Simulation summary

- orthorhombic Y2TiO5: r2SCANh energy of formation -3.8 eV/atom
- Ca2CdN2 (I4/mmm, tetragonal): r2SCAN's harmonic phonons, and in part a learned potential's expansion of a structure that it relaxed and DFT didn't zero-point shift of the gap, with r2SCAN's phonons -132 meV, shift of the gap at 300 K from the static crystal's, with r2SCAN's phonons -137 meV, change of the gap with temperature near 300 K, with r2SCAN's phonons -0.08 meV/K
- perovskite SrBiO3: r2SCAN+rVV10 energy of formation -2.1 eV/atom
- Sc5Te8 (C2/m, monoclinic): r2SCAN+rVV10 volume 30 Å³/atom
- BaGe2O5 (Cmce, orthorhombic): DFT-r2SCAN net moment 0.0 μB/atom
- BiInSe3 (R3m, rhombohedral), temperature: 600, bands: hse06, doping: 19: r2SCAN's bands fitted to HSE06's (with spin-orbit coupling) band gap of the bands used, in HSE06 with spin-orbit coupling, negative for an overlap 0.64 eV
- Zr4Co2In5 (P2/m, monoclinic): r2SCAN+rVV10 shear modulus 63 GPa, Young's modulus 158 GPa
- chalcopyrite AgAlTe2: DFT-r2SCAN lattice thermal conductivity along a at 300 K by the Boltzmann equation in r2SCAN 1.64 W/(m K), lattice thermal conductivity along b at 300 K by the Boltzmann equation in r2SCAN 1.64 W/(m K), lattice thermal conductivity along c at 300 K by the Boltzmann equation in r2SCAN 1.56 W/(m K), free path beyond which half of the heat is carried at 300 K by the Boltzmann equation in r2SCAN 67.9 nm, mean lattice thermal conductivity with one isotope of each element at 300 K by the Boltzmann equation in r2SCAN 1.62 W/(m K), share of the heat-carrying phonons' scattering that is by four-phonon collisions at 300 K by the Boltzmann equation in r2SCAN 24.9 %
- Y3Te2S2 (C2/m, monoclinic): DFT-r2SCAN volume 28 Å³/atom
- tetragonal double perovskite Sr2CdWO6 (I4/m): G0W0 with the Bethe-Salpeter equation (from r2SCAN) calculated optical gap by G0W0 and the Bethe-Salpeter equation 3.85 eV, energy of the lowest direct exciton by G0W0 and the Bethe-Salpeter equation 3.85 eV, calculated binding energy of the exciton that the optical gap counts 1.09 eV
- Ca4Cu2O7 (P21/c, monoclinic): Boltzmann equation in r2SCAN+U mean width of the phonons, as a share of their frequency, in r2SCAN+U at 300 K 12.9 %
- Gd2Si2O7 (Pnma): DFT-r2SCAN volume 13 Å³/atom; vs lab value: Gd2Si2O7 (P-1): volume = 12.29 Å³/atom (diffraction)
- Mg3Nb6O11 (P-3m1, trigonal): DFT-r2SCAN shear modulus 95 GPa, Young's modulus 246 GPa
- Cu4TiS4 (I-42m, tetragonal): DFT-HSE06 net moment 0.0 μB/atom
- Hf3MnIr2 (Cmmm, orthorhombic): DFT-r2SCAN volume 17 Å³/atom
- Ti2CS MAX phase: DFT-r2SCAN net moment 0.0 μB/atom
- Sc4SeS4 (C2/m, monoclinic), (201) face: DFT-r2SCAN work function 3.7 eV
- zinc-blende GaAs: r2SCAN, for one domain at 0 K size of the longitudinal piezoelectric coefficient d along c 0.0 pC/N
- HfNbInC (P63mc, hexagonal): DFT-r2SCAN energy of formation -0.7 eV/atom
- Ca4CdSe5 (R3m, rhombohedral), temperature: 300, grain: 20, mass of: Cd, mass: 200.6: Boltzmann equation in the hybrid HSE06, with Cd's mass set to 200.6 mean lattice thermal conductivity in grains of 20 nm at 300 K by the Boltzmann equation in HSE06, with one element's mass changed 1.56 W/(m K)
- Pt7InSb2 (I4/mmm, tetragonal): r2SCAN+rVV10, from the optical spectrum plasma energy of the free electrons 5.09 eV
- Y3AlSe6 (Cmc21, orthorhombic), (110) face: r2SCAN+rVV10 ionization energy 5.8 eV
- Sr2In2SnS7 (P21/m, monoclinic), (100) face: r2SCAN+rVV10 ionization energy 6.0 eV
- AgCd2AlTe4 (I-42m, tetragonal), (102) face: r2SCAN+rVV10 surface energy 0.4 J/m2